Computed values

| compound | symmetry | case | lab value | theory | remark | result |
|---|---|---|---|---|---|---|
| Hf2ZrN2 | R3m | (11-20) surface, 6.4 Å film | - | DFT (r2SCAN) | - | calculated band gap 0.00 eV |
| Pt2In3 | P-3m1 | (10-10) surface, 11.8 Å film | - | MS0 | - | density of states within about 0.2 eV of the Fermi level 0.356 states/eV per atom |
| Nb₅Ru₃ | P4/mmm, tetragonal | - | - | DFT (PBEsol) | - | volume 16.0 Å³/atom |
| CdHg2SeTe2 | Cmc21 | (100) surface, 13.5 Å film | - | DFT (r2SCAN) | - | electron affinity 4.43 eV |
| CdZn₆Se₇ | R3m, rhombohedral | neutral point defect v_{Se} (site 6 of 7), 42-atom supercell, referenced to the pure elements | - | r2SCAN+D3(BJ)-ATM | doubtful: it includes the strain energy of another functional's geometry | formation energy 3.99 eV |
| MgCd3S2Se2 | Amm2 | neutral Se-on-S antisite (next to 4 Cd), 32-atom cell | - | hybrid DFT (HSE06) | - | mean outward shift of the defect site's first shell of neighbours 0.084 Å; largest shift of a host atom 0.092 Å |
| HfCoAl2 | - | (001) film, about 13 Å thick (on the ordered crystal's own axes), with Sn for the outermost Al | - | DFT (PBEsol) | - | calculated band gap 0.00 eV |
| LaPd₂Ga | R3̄m, rhombohedral | (112̄0) surface plane, film thickness 4.4 Å | - | DFT (r2SCAN) | - | mean distance to the nearest neighbour 2.626 Å; distance between the film's outermost nuclei 2.130 Å; shortest distance between two atoms 2.530 Å |
| Y3RhPd2In2Sn | Cm | neutral Sn-on-In antisite, 27-atom cell, from the pure elements | - | PET-MAD-S 1.6 (machine-learned potential) | - | formation energy -0.39 eV |
| RuRh₃ | I4/mmm, tetragonal | - | - | DFT (PBEsol) | - | lowest optical phonon at the zone centre (negative if imaginary) 148.3 cm⁻¹ |
| CaPtF₆ | R3̄, rhombohedral | - | a = 5.24, c = 14.78 Å (diffraction) | DFT (r2SCAN) | doubtful | lattice constant a 5.223 Å |
| HgZn₃S₄ | P3m1, trigonal | (112̄0) surface plane, film thickness 3.9 Å | - | DFT (r2SCAN) | - | ionization potential 6.26 eV |
| Mg₂CdZnSe₄ | Cm, monoclinic | (0 1 0) surface plane, film thickness 8.3 Å | - | DFT-LDA | - | electron affinity 4.05 eV |
| Ca₂Ir₃RhP₄ | C222, orthorhombic | - | - | DFT (PBEsol) | - | density of states within about 0.4 eV of the Fermi level 0.424 states/eV per atom |
| LaAuAl | Imm2, orthorhombic | neutral point defect v_{La} (12-fold site), 24-atom supercell, referenced to the pure elements | - | SevenNet-0 (machine-learned potential) | - | formation energy 2.23 eV |
| Sr₃Au₄Cu₂ | C2/m, monoclinic | - | - | PET-OMat-S (machine-learned potential) | - | formation energy -0.58 eV/atom |
| CoNi2Sn4 | C2/m | (001) surface, 15.0 Å film | - | DFT (PBEsol) | - | density of states within about 0.2 eV of the Fermi level 0.569 states/eV per atom |
| HfZrS3Se | C2/m | sheet, 1 layer | - | DFT-LDA | - | electron affinity 5.56 eV |
| LaSeO₃F | P1̄, triclinic | (0 1 0) surface plane, film thickness 13.4 Å | - | DFT (r2SCAN) | - | electron affinity 1.25 eV |
| Rh3Cu4 | I4/mmm | (110) surface, 9.4 Å film | - | DFT (r2SCAN) | - | mean distance to the nearest neighbour 2.503 Å; distance between the film's outermost nuclei 7.500 Å; shortest distance between two atoms 2.441 Å |
| Mg₃Ag₂Al₇ | R3̄m, rhombohedral | neutral point defect Al_{Ag}, 48-atom supercell, referenced to the pure elements | - | PET-OMat-S (machine-learned potential) | - | formation energy 0.51 eV |
| MgSc₂In | C2/m, monoclinic | - | - | hybrid DFT (HSE06) | - | volume 22.5 Å³/atom |
| CsIBr₂ | R3̄m, rhombohedral | - | - | DFT (r2SCAN) | - | volume 40.8 Å³/atom |
| Mn₂CoO₆ | C2/m, monoclinic | - | - | r2SCAN+rVV10 | not the ground state | magnetic moment 0.78 μB/atom |